DFT results

formula, space group, system, method, remark, result, experiment
SnSr2, Pnma, -, DFT (r2SCAN), -, mass density 4.245 g/cm³; average nearest-neighbor distance 3.383 angstrom; a-axis lattice constant 8.462 angstrom; unit-cell parameter b 5.381 angstrom; length of lattice vector c 10.10 angstrom; mean distance between the tin site and the 9 closest atoms 3.564 angstrom, "density = 4.29 g/cm³ (NiSiTi type, X-ray diffraction), a = 8.401, b = 5.378, c = 10.078 Å (diffraction, on the paper's own axes)"
Al2Ga3N3As2, C2, "+3% biaxial strain in the (001) plane, other dimensions held", DFT (r2SCAN), doubtful, harmonic mean of the directional hole effective masses 0.295 m_0, -